Simulation summary

Compound	Symmetry	System	lab value	Method	Result
Ag2HgSiSe3Te	Cm	+1.5% biaxial strain in the (010) plane	-	HSE06 hybrid DFT	lattice constant a 8.629 Å; lattice constant b 8.251 Å; lattice constant c 7.531 Å; density 6.050 g/cm³; mean distance to the nearest neighbour 2.476 Å; shortest distance from Se to its first shell of neighbours 2.289 Å
La2ZnIrO6	P21/c	at 5 GPa	La2ZnIrO6 (P21/c): a = 5.592, b = 5.691 Å (powder, 4 K, neutron Rietveld, on the paper's own axes)	r2SCAN meta-GGA	lattice constant a 5.553 Å; lattice constant b 5.667 Å; lattice constant c 9.568 Å; density 8.517 g/cm³; mean distance to the nearest neighbour 2.090 Å; shortest distance from La to its first shell of neighbours 2.386 Å